Within DFT-PBE, trigonal Cd2CaP2(11-20) surface (P-3m1) (8.6 Å film) is found to have a calculated E_gap of 0.71 eV. As measured, bulk Cd2CaP2 (P-3m1) has a band gap of 1.58 eV (powder, photoluminescence).

Within DFT-r2SCAN, tetragonal Sc2PCl3 (P4/mmm) is found to have a calculated E_gap of 0.00 eV.

Within AM05, a 2D form of Ga2AlIn3Se3Te3 is found to have a calculated E_gap of 0.50 eV.

Within DFT (LDA), rhombohedral ordered Sc0.5Al0.5N(11-20) surface (R-3m) (4.5 Å film) is found to have a calculated E_gap of 0.00 eV.

Within PBE+D3, the (010) surface of demicheleite-(I) (bismuth thioiodide) (8.3 Å film) is found to have a calculated E_gap of 2.05 eV. As measured, bulk BiSI (Pnma) has a band gap of 1.56 eV (experimental value quoted from Springer Materials).

orthorhombic ordered Sn0.5Ge0.5S0.5Se0.5(110) surface (Pmc21) (8.8 Å film) was studied in DFT-PBEsol, where its calculated E_gap equals 0.94 eV.

Within DFT-PBEsol, rhombohedral ordered In0.6Ga0.4As0.6Sb0.4(11-20) surface (R3m) (4.3 Å film) is found to have a calculated E_gap of 1.28 eV.

rhombohedral ordered AlP0.5Sb0.5 (R3m) was studied in DFT-PBE, where its calculated E_gap equals 0.52 eV.

α-sodium vanadium trioxide(001) surface (C2/c) (8.4 Å film) was studied in DFT (LDA), where its calculated E_gap equals 2.83 eV. In experiments on bulk NaVO3 (C2/c), the band gap is 3.1 eV (powder, 295 K, diffuse reflectance).

orthorhombic MoTiW2Se8 (Pmm2) was studied in GFN1-xTB (tight binding) (remark: doubtful: it relaxed to a cell whose proportions differ from the given one's by over 8%), where its calculated E_gap equals 0.00 eV.

Within PBE+D3(BJ), Zn2SSe (R3m) is found to have a calculated E_gap of 1.55 eV.

tetragonal ordered MgSi0.5Ge0.5P2 (I-4) was studied in PBE0@PBE, where its calculated E_gap equals 2.72 eV.

Within DFT (LDA), ilmenite-type LiAsO3 (R-3) is found to have a calculated E_gap of 3.82 eV.

tetragonal lithium metagallate(001) surface (P41212) (8.0 Å film) was studied in HSE06@PBE, where its calculated E_gap equals 4.37 eV. As measured, bulk LiGaO2 (orthorhombic, Pna21) has a band gap of 5.6 eV.

chalcopyrite silver gallium ditelluride was studied in PBE0@PBE, where its calculated E_gap equals 1.56 eV. When it is measured, the band gap is 1.36 eV.

Within DFT-HSE06, rhombohedral Ag3CuSO (R3m) is found to have a calculated E_gap of 1.83 eV.

Within DFT-PBE, rhombohedral Cs2FI(11-20) surface (R-3m) (4.8 Å film) is found to have a calculated E_gap of 3.58 eV.

Within DFT (LDA), trigonal ordered In0.5Al0.5Sb(11-20) surface (P3m1) (8.9 Å film) is found to have a calculated E_gap of 1.02 eV.

Within DFT-PBEsol, the (100) surface of Hf3Ge2 (P4/mbm) (10.6 Å film) is found to have a calculated E_gap of 0.00 eV. When bulk Hf3Ge2 (P4/mbm) is measured, the band gap is 0 eV (metallic, no gap).

Within DFT-PBEsol, orthorhombic AlGa2Sb3(100) surface (Imm2) (8.7 Å film) is found to have a calculated E_gap of 0.57 eV.

Within PBE0@PBE, polar orthorhombic zirconium(IV) oxide(100) surface (5.3 Å film) is found to have a calculated E_gap of 6.40 eV. When bulk ZrO2 (phase not stated) is measured, the band gap is 5.7 eV (approximate).

Within RPBE+D3, monoclinic ordered Ga0.25Al0.75N (Cm) is found to have a calculated E_gap of 3.42 eV. In experiments on Ga0.25Al0.75N (alloy, P63mc), the band gap is 5.2 eV (film, doped, 295 K, photoluminescence).

rhombohedral LaAlO3 (R-3c) was studied in DFT-HSE06, where its calculated E_gap equals 5.31 eV. Experimentally, it has a band gap of 5.6 eV (single crystal, optical measurement).

cubic FeSr2H6 (Fm-3m) was studied in DFT-PBE, where its calculated E_gap equals 1.27 eV.